According to SevenNet-l3i5 (machine-learned potential), Al2NiTa (100) (I-4m2) (7.5 Å thick) has a specific surface energy of 1.81 J/m2.
At the HSE06@PBE level, a freestanding sheet of GaTe (R3m) (1-layer) shows a calculated electronic band gap of 2.12 eV. When GaTe (C2/m) is measured, the band gap is 1.67 eV (nanostructure, 4 layers, room-temperature photoluminescence peak).